LiLa2FeO6 (space group R-3) | r2SCAN+rVV10 (remark: not the ground state) | largest spin moment on one atom: 2.448 μB
NiTa2O6 (space group P42/mnm) | SOGGA | largest spin moment on one atom: 1.539 μB [expt.: ordered moment 1.93 μB (tri-rutile, for Ni, 2 K, neutron powder diffraction)]
BaGd2PdO5 (space group P4/mbm, No. 127) | DFT (r2SCAN) | largest spin moment on one atom: 6.907 μB
Y5Ru2O12 (space group C2/m, No. 12) | DFT (r2SCAN) (remark: doubtful: differences from other cells or methods may come from unequal k-meshes, smearings or other settings) | largest spin moment on one atom: 1.774 μB
GdRuO4 (space group P21/c, No. 14), (001) face, film thickness 3.6 Å | DFT (PBEsol) (remark: not the ground state) | largest spin moment on one atom: 6.796 μB
RbFeS2O8 (space group P-3, No. 147) | OFR2 (remark: not the ground state) | largest spin moment on one atom: 4.054 μB
BaMnAs2O8 (space group C2/m, No. 12), (100) face, film thickness 12.1 Å | r2SCAN+rVV10 (remark: not the ground state) | largest spin moment on one atom: 2.588 μB
Li2US3 (space group C2/m, No. 12) | mBEEF | largest spin moment on one atom: 2.070 μB
Li2UTe3 (space group C2/m, No. 12), (010) face, film thickness 12.7 Å | DFT (PBEsol) | largest spin moment on one atom: 2.074 μB
Ba3IrO7 (space group P4/mbm, No. 127), (100) face, film thickness 7.8 Å | HISS | largest spin moment on one atom: 0.976 μB
Ba2V3O9 (space group P21, No. 4) | SCAN | largest spin moment on one atom: 0.977 μB
SrMnTeO6 (space group P312, No. 149) | r2SCAN+rVV10 | largest spin moment on one atom: 2.629 μB